DFT results

## wurtzite-stannite ZnCu₂GeSe₄
SCAN0 results
theoretical energy band gap: 1.83 eV
measured: ZnCu2GeSe4 (phase not stated): band gap 1.63 eV (direct)

## Sn₃Sb₂Se₆ (space group P3̄1m)
HSE06 results
theoretical energy band gap: 0.00 eV

## BiAgSiSe₄ (space group C2), I-4 order
WC results
remark: doubtful: the cells may differ in a second way, such as a distortion that only some of them made, so their differences needn't come from the stated change
theoretical energy band gap: 0.56 eV

## AlIn₃O (space group Pm3̄m)
HSE06 results
theoretical energy band gap: 0.00 eV

## LiTlTiF6 (space group P312), +3% biaxial strain in the (0001) plane
rSCAN results
theoretical energy band gap: 4.04 eV

## PdV₂Ta₆ (space group Immm), +0.5% uniaxial strain along [010]
PBEsol results
theoretical energy band gap: 0.00 eV

## Au2ZnIn3 (space group Pn-3m), on the lattice of Au2Al3Zn
optB88-vdW results
theoretical energy band gap: 0.00 eV

## ordered Bi₂Te₂Se₀.₅S₀.₅ (space group P2/m), -1.5% uniaxial strain along [010]
GW (G0W0@r2SCAN) results
theoretical energy band gap: 0.75 eV

## CO₂ (space group P4₂/mnm), at 4 GPa
evGW0@PBEsol results
theoretical energy band gap: 10.61 eV

## InZn₆O₈ (space group Fm3̄m)
HSE06 results
theoretical energy band gap: 0.00 eV

## AgF, 2D sheet, +1% biaxial strain in its plane
LAK results
theoretical energy band gap: 0.64 eV

## HfCoSi (space group R-3m)
PBEsol results
theoretical energy band gap: 0.00 eV

## rutile VO₂
SCAN results
theoretical energy band gap: 0.00 eV
measured: VO2 (monoclinic M): band gap 0.7 eV (approximate, insulating low-temperature phase)

## C₄H₆N₂S₃ (space group P2₁/c)
mBEEF results
theoretical energy band gap: 3.15 eV

## 4H-Ag, -3% uniaxial strain along [0001]
HSE12s results
theoretical energy band gap: 0.00 eV
measured: unstrained Ag (Fm-3m): band gap 0 eV (a metal, no gap)

## SrTiN2O8 (space group C2/c)
r²SCAN results
theoretical energy band gap: 2.50 eV